SnPtO4 in P2/m, no. 10, temperature: 300
functional: Boltzmann equation in r2SCAN
average lattice thermal conductivity at room temperature (r2SCAN): 28.8 W/m·K
smallest eigenvalue of the κ_L tensor at room temperature (r2SCAN-BTE): 19.90 W/m·K
κ_L,max/κ_L,min at room temperature (r2SCAN, BTE): 2.24
average phonon linewidth-to-frequency ratio at room temperature from the Boltzmann transport equation with r2SCAN: 0.87 %
r2SCAN BTE coherent share of κ_lat at room temperature: 0.70 %

PdSi3P4 in I-42m, no. 121
functional: r2SCAN+rVV10
calculated band gap: 0.45 eV

GeSbTe in P-3m1, no. 164
functional: r2SCAN+rVV10
density: 5.97 g/cc
signed distance to the hull of all other phases (positive above): 55 meV/atom
atomization energy per atom: 3.14 eV atom⁻¹
DOS at the Fermi level: 0.10 per eV per atom

ordered AlSb0.25As0.75 in P-43m, no. 215
functional: r2SCAN+rVV10
K_0: 71 GPa

Zn2GeSiAs4 in I-4, no. 82, carriers: electrons
functional: full matrix elements in PBEsol, on HSE06's bands
electron mobility μ_e (full matrix elements): 1700 cm²/(V s)

ordered Mg0.5Hg0.5S in P3m1, no. 156, temperature: 300, mass of: Mg, mass: 54.9
functional: Boltzmann equation in PET-MAD, on a structure that the potential relaxed and DFT didn't, with Mg's mass set to 54.9
off-diagonal share of the phonon thermal conductivity at room temperature (BTE, machine-learned force field, mass of one atomic species changed): 5.10 %
relative contribution of four-phonon processes to the scattering of heat-carrying modes at room temperature, from the Boltzmann transport equation with a machine-learned potential and one element's atomic mass modified: 16.9 %
mean free path Λ_50 at which the normalized cumulative κ_lat reaches 0.5 (BTE with an ML potential, one element's mass modified, T = 300 K): 12.2 nm
κ_lat(300 K) along the a axis from the BTE with MLIP force constants and mass substitution on one element: 3.04 W/m·K
b-axis lattice thermal conductivity κ_lat at room temperature with mass substitution on one element (machine-learned interatomic potential, phonon BTE): 3.04 W/m·K
c-axis lattice thermal conductivity κ_l at room temperature from Boltzmann transport with a machine-learning force field (MLFF) and a modified mass for one atomic species: 0.73 W/m·K

Ge3Sb4 in R-3m, no. 166, start: r²SCAN
functional: G0W0 from r2SCAN
G0W0 quasiparticle lifetime of electrons 2 eV above the Fermi level: 10.2 fs
electron inelastic mean free path λ at 2 eV in the G0W0 approximation: 15.2 nm
hot-hole lifetime at 2 eV (G0W0): 8.1 fs
inelastic mean free path (IMFP) of 2 eV holes from G₀W₀: 8.5 nm
electron inelastic mean free path λ at 5 eV in the G0W0 approximation: 2.6 nm

Al2Mg3Si3O12 in Ia-3d, no. 230
functional: r2SCAN, harmonic
min. optical phonon freq. at Γ (DFT-r2SCAN, neg. if imag.): 120 cm^-1
r2SCAN maximum zone-center phonon frequency without the nonanalytic correction: 1068 cm^-1
lowest cell-doubling phonon frequency (r2SCAN, negative if imaginary): 119 cm^-1
frequency of the leading phonon instability in r²SCAN (negative, 0 if no mode is unstable): 0 cm^-1
r²SCAN maximum phonon frequency ω_max: 1069 cm^-1
avg. phonon freq. (DFT, r2SCAN): 484 cm^-1

w-boron nitride
functional: HSEsol
ΔH_f: -1.40 eV atom⁻¹
measured: formation enthalpy = -263.2 kJ/mol, or -1.364 eV/atom (powder, 298.15 K, fluorine bomb calorimetry)

(0001)-oriented Re2WTi surface in R-3m, no. 166
functional: DFT (PBEsol)
E_surf: 3.63 J/m^2

(01-12)-oriented SnAlCo4Mn2 surface in R-3m, no. 166
functional: r2SCAN meta-GGA
E_surf: 2.20 J/m^2

Cs5NiO2(O2)2 in P-1
functional: r2SCAN+U
K_0: 28 GPa